Crystal  Symmetry  Case  Theory  Mean atomic volume [Å³/atom]  lab value
AgCd3  P-6m2  -  r²SCAN+rVV10  20  -
AgZnGaTe3  C222  -  r²SCAN+rVV10  29  -
Ba4DyO(BO3)3  Cm  -  r²SCAN+rVV10  16  -
RbPtAs  Cmcm  -  r2SCAN meta-GGA  24  -
PdIn31Sn16Se16  P2  -  r²SCAN+rVV10  32  -
La(CN2)F  Cmcm  -  r²SCAN+rVV10  13  -
ScMnSi2  Pbam  -  r2SCAN meta-GGA  15  -
CaMg2P2  P-3m1  -  r2SCAN meta-GGA  22  -
Sc3Ge6N11  P4bm  -  r²SCAN+rVV10  13  -
Ba2InSbSe5  Cmc21  -  r²SCANh  30  volume = 29.56 Å³/atom (153 K, diffraction)
rubidium tetraperoxotantalate  I-42m  -  r²SCAN+rVV10  16  volume = 16.76 Å³/atom (diffraction)
Ga7Ti32N24S  P-6m2  treated as non-magnetic  r2SCAN meta-GGA  11  -
MgCd3Te4  Amm2  -  HSEsol  34  -
Co5Ru11  P4/mmm  -  r2SCAN meta-GGA  13  -
half-Heusler TiPtSn  F-43m  -  r²SCANh  20  volume = 19.48 Å³/atom (diffraction)
NaSrAs  P-62m  -  r2SCAN meta-GGA  27  volume = 27.04 Å³/atom (diffraction)